Simulation summary

[PBE+U] Ba3B2V3O12 (P-62m, no. 189): largest atomic spin magnetic moment = 1.050 μ_B
[PBE+U] Tl2MnNb6O18 (P-3m1, no. 164): largest atomic spin magnetic moment = 3.000 μ_B
[GGA-PBE] tetragonal Ba2CoSi2O7, spins alternating (100) planes: largest atomic spin magnetic moment = 2.471 μ_B
[GGA-PBEsol] low-temperature 4H-SrMnO3 (remark: not the ground state): largest atomic spin magnetic moment = 2.652 μ_B [lab value: ordered moment 2.27 μB (for Mn, at a low temperature, by neutron diffraction, on a powder)]
[r²SCAN+rVV10] L10 NiAu, spins alternating (110) planes: largest atomic spin magnetic moment = 0.550 μ_B
[r²SCAN] NaCrO2 (C2/m, no. 12), +2.25% shear strain between [010] and [001]: largest atomic spin magnetic moment = 2.827 μ_B, energy relative to the unstrained structure = 1.118 meV atom⁻¹, τ = 1.567 GPa
[GGA-PBE] LaCrP3 (P63/mmc, no. 194): largest atomic spin magnetic moment = 1.440 μ_B
[GGA-PBE] BaLaCo2O6 (P4/mmm, no. 123), spins alternating (001) planes (remark: doubtful): largest atomic spin magnetic moment = 1.611 μ_B